Computed values

| compound | space group | system | theory | remark | result | measured |
|---|---|---|---|---|---|---|
| Au₈TaSc | P4/m | - | DFT-PBEsol | - | average volume per atom 17.2 Å^3/atom | - |
| Ge₂AlTaO₆ | R3̄ | - | r2SCAN+rVV10 | - | hole effective mass mh* harmonically averaged over directions 0.585 m0 | - |
| ZnK₂Rb₂P₂ | R3̄m | - | DFT-HSE06 | - | length of lattice vector a 5.846 angstrom; lattice parameter c 26.08 angstrom; density ρ 2.430 g/cm³; mean distance to the closest neighbouring atom 2.862 angstrom; minimum first-shell coordination distance d_min of Zn 2.216 angstrom; distance from Zn to its farthest first-shell neighbor 2.216 angstrom | - |
| BiNSe₂F₆ | Cmmm | - | r2SCAN+D3(BJ) | doubtful: two programs disagree under rev-vdW-DF2 | me* 0.48 m0 | - |
| Au₂B | Pnnm | at 4 gigapascals | DFT-r2SCAN | - | near-Fermi-level density of states (DOS, window half-width ≈ 0.4 eV) 0.293 states/eV per atom | - |
| Zn₂BaO₃ | Immm | fixed SrZn₂O₃ cell | DFT-PBEsol | - | Debye temperature from elastic constants 445.2 K | - |
| CuFe₂Zr₃ | P4/mmm | - | SevenNet-l3i5 (machine-learned potential) | - | elastic constant C44 23.13 GPa; νH 0.401; longitudinal acoustic velocity (polycrystalline average) 4.766 km s⁻¹; transverse wave speed cT in a polycrystalline solid 1.940 km s⁻¹; Debye temperature from elastic constants 255.5 K | - |
| TiSe (titanium(II) selenide) | Pnma | +0.8% strain applied along the [001] axis | PET-OMat-S (machine-learned potential) | - | strain energy Es 0.369 meV/atom; σ (uniaxial, tension positive) 0.887 GPa | - |
| FeCaOTe | P2₁/m | biaxial ε∥ = -2%, (001) plane | PBEsol+SOC | - | highest spin moment of any atom 3.167 μ_B; maximum absolute m_orb over all atomic sites 0.086 μ_B | - |
| Sc₅PSe₄ | I4/m | at 4 gigapascals | DFT-PBEsol | - | average volume per atom 18.7 Å^3/atom | - |
| ZrTeSe₄ | C2/m | - | evGW0@r2SCAN | - | calculated direct gap Eg,dir 1.072 eV | - |
| HfZrTiS3Se3 | Cm | - | r2SCAN+D3(BJ) | - | average volume per atom 22.8 Å^3/atom | - |
| ZnSc₂GdN | P4/mmm | - | PBEsol+U+D3(BJ) | without LO-TO splitting | highest-frequency Γ mode without LO–TO splitting 486 cm^-1 | - |
| Ir₂RhSc₃Ge₃ | Amm2 | - | vdW-DF-cx | doubtful: it includes the strain energy of another functional's geometry | formation energy from the elements -0.99 eV atom⁻¹ | - |
| C6Br6 | P21/c | -0.75% biaxial strain in the (100) plane | r2SCAN+D3(BJ)-ATM+SOC | - | hole effective mass mh* harmonically averaged over directions 2.314 m0 | - |
| CI₃F₃Si | C2/m | at 4.5 gigapascals | DD-RSH-CAM | - | calculated energy gap 4.64 eV | - |
| chalcopyrite TlAgTe₂ | - | - | TM | - | formation energy from the elements 0.01 eV atom⁻¹ | TlAgTe2 (I-4m2): formation enthalpy -62.1 kJ/mol (298 K, EMF) |
| ordered Hf₁.₅Zr₀.₅CS | P6̄m2 | P6̄m2 ordered phase, 20% dissimilar pairs | DFT-PBEsol | - | average volume per atom 14.6 Å^3/atom | - |
| W₂Ca₂N₅ | C2/m | under +3% shear between [010] and [001] | DFT-r2SCAN | - | near-Fermi-level density of states (DOS, window half-width ≈ 0.2 eV) 0.177 states/eV per atom; strain energy Es 2.528 meV/atom; shear stress component 1.839 GPa | - |
| Zn₂Pt₃V | P4/mmm | (001)-plane biaxial strain: +1.6%, cell clamped out of plane | OFR2 | - | near-Fermi-level density of states (DOS, window half-width ≈ 0.2 eV) 0.560 states/eV per atom | - |
| C₂₀H₁₃Br₂N | P1̄ | - | r2SCAN+D4 | doubtful | me* 5.37 m0 | - |
| Ag2O3 | Fdd2 | +3.38% shear strain between [010] and [001] | DFT-HSE06 | - | calculated energy gap 1.89 eV | - |
| ordered In₀.₅Al₀.₅P₀.₂₅Sb₀.₇₅ | R3m | - | DFT-r2SCAN | - | density ρ 4.729 g/cm³; mean distance to the closest neighbouring atom 2.629 angstrom; length of lattice vector a 4.381 angstrom; lattice parameter c 86.17 angstrom; average Al-site bond length (4 nearest neighbors) 2.642 angstrom | - |
| KAgH3 | I4/mmm | - | WC | - | calculated energy gap 0.00 eV | - |
| ordered Cd₀.₂Hg₀.₈Se | I4̄ | - | B3PW91 | - | calculated energy gap 0.32 eV | - |
| Ir₄NbMg₃ | Cmmm | - | DFT-PBEsol | - | near-Fermi-level density of states (DOS, window half-width ≈ 0.4 eV) 0.289 states/eV per atom; ΔE relative to the P4/mmm configuration 9.874 meV/atom | - |
| Pd₈Cr | I4/mmm | AFM, alternating (110) planes | rVV10 | doubtful: it includes the strain energy of another functional's geometry | E − E(FM start) -6.24 meV per Cr atom | - |
| ordered Hf₀.₂Ti₀.₈N | Immm | - | DFT-r2SCAN | - | near-Fermi-level density of states (DOS, window half-width ≈ 0.2 eV) 0.402 states/eV per atom | - |
| Np (neptunium) | Im3̄m | - | LAK | - | near-Fermi-level density of states (DOS, window half-width ≈ 0.2 eV) 3.363 states/eV per atom; average vF 2.907 10⁵ m/s | - |
| PtCaP₆ | C2/m | fixed SrPtP₆ cell | DFT-PBEsol | doubtful: the gap is so narrow that the bands may be crossed or inverted | calculated direct gap Eg,dir 0.625 eV | - |
| AsFCl₂ | Cm | at 1 gigapascals | rev-vdW-DF2 | - | hole effective mass mh* harmonically averaged over directions 1.496 m0 | - |
| Ag2MoBr6 | R-3 | - | DFT (LDA) | doubtful: it includes the strain energy of another functional's geometry | formation energy from the elements -0.65 eV atom⁻¹ | - |